First-principles data

HSE06+D3 gives orthorhombic LuFeO₃ [Pnma, No. 62] a calculated lowest direct bandgap of 3.69 eV. Experimentally, it has an optical gap of 2.06 eV (orthorhombic perovskite, powder, UV-visible absorbance). HSE06+D3 predicts that Tm₂CdS₄ [Fd-3m, No. 227] (remark: 4f levels left out) has a calculated lowest direct bandgap of 2.10 eV. As measured, it has a band gap of 2.4 eV (spinel). evGW0 predicts that rocksalt sodium fluoride (at the r²SCAN equilibrium geometry) has a calculated lowest direct bandgap of 12.44 eV. Measurements on it find a band gap of 11.5 eV (approximate). DD-RSH-CAM with spin-orbit coupling gives 2H-stannic sulfide [P-3m1, No. 164] (structure from r2SCAN with the rVV10 vdW correction) a calculated lowest direct bandgap of 3.13 eV. In experiments on it, the smallest direct gap is 2.88 eV (CdI2 type, single crystal, forbidden direct transitions, optical absorption). evGW0 gives Na₂CdGe₂Se₆ [Cc, No. 9] (structure from r2SCAN with the rVV10 vdW correction) a calculated lowest direct bandgap of 3.19 eV. G0W0@r2SCAN, plus r2SCAN's shift by spin-orbit coupling gives hexagonal trisodium antimonide (structure from r2SCAN with the rVV10 vdW correction) a calculated lowest direct bandgap of 1.32 eV. When it is measured, the band gap is 1.1 eV (hexagonal, n-type photocathode). mBJ predicts that Hg₇InS₆Cl₅ [P-1, No. 2] (structure from r2SCAN with the rVV10 vdW correction) has a calculated lowest direct bandgap of 2.50 eV. r2SCANh predicts that rocksalt magnesium monoxide has a calculated lowest direct bandgap of 6.64 eV. Measurements on it find a band gap of 7.5 eV (cubic). r2SCAN0 gives VMoO5 [P4/n] a calculated lowest direct bandgap of 4.62 eV. Measurements on it find a band gap of 1.6 eV (photoacoustic spectroscopy). hybrid DFT (HSE06) predicts that monoclinic CuF2 [P21/c] has a calculated lowest direct bandgap of 4.90 eV. r2SCAN0 predicts that Cs₂Hg₃S₄ [Ibam, No. 72] (structure from r2SCAN with the rVV10 vdW correction) has a calculated lowest direct bandgap of 3.83 eV. Experimentally, it has an optical gap of 2.8 eV (roughly, at an unstated temperature). G0W0@HSE06 gives defect chalcopyrite zinc selenogallate (at the r²SCAN equilibrium geometry) a calculated lowest direct bandgap of 3.10 eV. When ZnGa2Se4 (I-4) is measured, the band gap is 2.47 eV (powder, 295 K, diffuse reflectance). r2SCAN+rVV10 predicts that CaZn2P2 [P-3m1] has a calculated lowest direct bandgap of 1.44 eV. DFT (PBE) predicts that potassium fluoride [Fm-3m, No. 225] has a calculated lowest direct bandgap of 5.96 eV. Experiment gives KF (Fm-3m) a band gap of 10.9 eV. LC-ωPBE gives silver orthovanadate [C2/c, No. 15] (at the r²SCAN equilibrium geometry) a calculated lowest direct bandgap of 7.67 eV. r2SCAN0 gives FeV2O4 [Fd-3m] a calculated lowest direct bandgap of 3.28 eV. B3LYP predicts that jeppeite (potassium hexatitanate) has a calculated lowest direct bandgap of 4.78 eV. Experiment gives it a band gap of 3.5 eV (powder). hybrid DFT (HSE06) predicts that tetragonal trizinc diphosphide has a calculated lowest direct bandgap of 1.17 eV. When it is measured, the band gap is 1.5 eV (300 K, direct). HSE06+D3 predicts that plumbous oxide [P4/nmm, No. 129] has a calculated lowest direct bandgap of 3.31 eV. Experiment gives it a smallest direct gap of 2.84 eV (300 K, optical absorption). LC-ωPBE gives m-gallium monotelluride (structure from r2SCAN with the rVV10 vdW correction) a calculated lowest direct bandgap of 5.89 eV. In the lab, it shows a band gap of 1.65 eV (room-temperature photoluminescence peak). r2SCAN0 predicts that Ba2BiFeS5 [Pnma] has a calculated lowest direct bandgap of 3.41 eV. In experiments on it, the band gap is 1.28 eV (orthorhombic Pnma, powder, UV-vis-NIR absorption). vdW-DF3-opt2 gives Ga4SnSe7 [Pc] a calculated lowest direct bandgap of 1.59 eV. As measured, it has a band gap of 2.55 eV (monoclinic, single crystal). optB86b-vdW gives defect stannite HgIn₂Te₄ a calculated lowest direct bandgap of 0.34 eV. In experiments on HgIn2Te4 (I-42m), the band gap is 0.9 eV (defect stannite, single crystal, 300 K, direct, E perpendicular to c, electroreflectance). PBE+D3 gives scheelite-type strontium molybdate(VI) a calculated lowest direct bandgap of 3.71 eV. rev-vdW-DF2 predicts that chalcopyrite manganese germanium phosphide has a calculated lowest direct bandgap of 0.48 eV. DFT (PBE) gives 2H-zinc monosulfide a calculated lowest direct bandgap of 2.08 eV. Measurements on it find a band gap of 3.91 eV (2H, 2 K, gap at Gamma). r2SCANh gives Mn2Mo3O8 [P63mc] a calculated lowest direct bandgap of 2.18 eV. hybrid DFT (HSE06) gives zirconium(IV) silicate [I4₁/amd, No. 141] a calculated lowest direct bandgap of 6.78 eV. HISS gives Pb2Nb2O3(SeO3)4 [C2/c] (on the r2SCAN structure) a calculated lowest direct bandgap of 4.37 eV. G0W0@r2SCAN, plus r2SCAN's shift by spin-orbit coupling gives barium zinc tungstate [Fm-3m, No. 225] (at the r²SCAN equilibrium geometry) a calculated lowest direct bandgap of 4.83 eV. revTPSS predicts that tetragonal BiOBr [P4/nmm] (remark: it relaxed far from the starting structure) has a calculated lowest direct bandgap of 3.04 eV. In experiments on it, the smallest direct gap is 3.0 eV (293 K, optical absorption). AM05 gives As2O5 [P212121] a calculated lowest direct bandgap of 1.80 eV.